Calculated properties

crystal	symmetry	theory	volume [Å^3/atom]	expt.
Cu3Ga2(SeO3)6	P21/c	DFT-r2SCAN	13	volume 13.08 Å³/atom (293 K, diffraction)
Sc2MgP2	#127	DFT-r2SCAN	18	-
PHF4	P21/c	r2SCAN+rVV10	12	-
Ca2IrPd3Sn4	P-4m2	DFT-r2SCAN	22	-
Gd4NS3Cl3	#186	DFT-r2SCAN	22	-
NiAu6Zn12	#166	DFT-r2SCAN	16	-
BaLa3(BO3)4	#155	DFT-r2SCAN	15	-
Fe2AsI8	Cm	r2SCAN+U+rVV10	38	-
C11H13F3O7	#4	r2SCAN+rVV10	10	-
Ca3YbSb3	Cc	r2SCAN+rVV10	29	-
Y3Pd12In	#123	DFT-r2SCAN	17	-
La3Pt2Si4	#12	DFT-r2SCAN	22	-